DFT results

At the MACE-MPA-0 (machine-learned potential) level, ordered In₀.₈Al₀.₂P₀.₄Sb₀.₆ (R3m, no. 160) shows a volume per atom of 30.6 Å^3/atom.
According to PBEsol, W3Ru (Pm-3n) has a mean density of states in a window of roughly ±0.2 eV centred on E_F of 1.032 states/eV per atom.
At the PBE level, Co₂Cu (I4/mmm, no. 139) shows a mean density of states in a window of roughly ±0.2 eV centred on E_F of 0.943 states/eV per atom, a Fermi-surface average of v_F of 3.419 10⁵ m/s, a spin polarisation in the vicinity of the Fermi level of -67.41 %, a highest spin moment of any atom of 1.587 μ_B, an intraband plasma frequency ω_p (isotropic average) of 6.419 eV and an in-plane Drude plasma frequency of 6.662 eV.
At the PET-OMat-S (machine-learned potential) level, ordered CuInS₁.₅Se₀.₅ (C2, no. 5) (remark: without LO-TO splitting) shows a top zone-centre optical mode of 292 cm^-1.
According to PET-OMat-S (machine-learned potential), PdPtSi (F-43m, no. 216) has a lowest ω_opt(Γ) (< 0 if imaginary) of 169.5 cm^-1.
According to PBE, Al₅InSb₆ (P31m, no. 157) (+2.4% (10-10) biaxial strain, out-of-plane dimension fixed) has an electron effective mass m* of 0.04 m_0.
At the PBE+D3 level, a sheet of MgCuCl4 shows a magnetic moment per atom of 0.17 μB/atom.
According to PBE, HgMnO₄Pb₂ (P4/mmm, no. 123) (under an applied pressure of 7.5 GPa) has a volume per atom of 15.5 Å^3/atom.
At the SevenNet-0 (machine-learned potential) level, ordered CoGe₀.₄Si₀.₆ (P4/mmm, no. 123) shows a volume per atom of 11.5 Å^3/atom.
According to PBE, Cs₂Pt (P6₃/mmc, no. 194) has a volume per atom of 40.7 Å^3/atom.
At the r²SCAN+SOC level, ordered TaW₀.₅Mo₀.₅C₂ (Amm2, no. 38) ((010) in-plane biaxial strain of +1.5%) shows a mean density of states in a window of roughly ±0.2 eV centred on E_F of 0.593 states/eV per atom.
At the PBE+D3 level, Mg3Sb2 (Pn-3m) shows a volume per atom of 28.6 Å^3/atom. As measured, Mg3Sb2 (P-3m1) has a volume of 26.18 Å³/atom (diffraction).
According to PBE, Mg5ZnSe6 (R3) has an E_form of -1.16 eV atom⁻¹.
At the PBE level, β-cristobalite O₂Si (I-42d, no. 122) shows a lowest ω_opt(Γ) (< 0 if imaginary) of 123.5 cm^-1, a relative permittivity ε_r (electronic contribution, averaged over directions) of 2.199, a directionally averaged long-wavelength refractive index of 1.483 and a birefringence (n_e − n_o) of 0.003. Experimentally, O2Si (quartz, P3121) has a refractive index of 1.5418 (at 656.3 nm, 293 K) and a size of the birefringence of 0.009 (approximate value). Experimentally, O2Si (α-quartz, P3121) has an electronic permittivity of 2.4.
According to r²SCAN, W3HfS8 (P-6m2) has a mean density of states in a window of roughly ±0.4 eV centred on E_F of 0.090 states/eV per atom.
At the PET-MAD-S 1.6 (machine-learned potential) level, rock-salt InN shows a volume per atom of 12.6 Å^3/atom. Experimentally, InN (P63mc) has a volume of 15.39 Å³/atom (diffraction).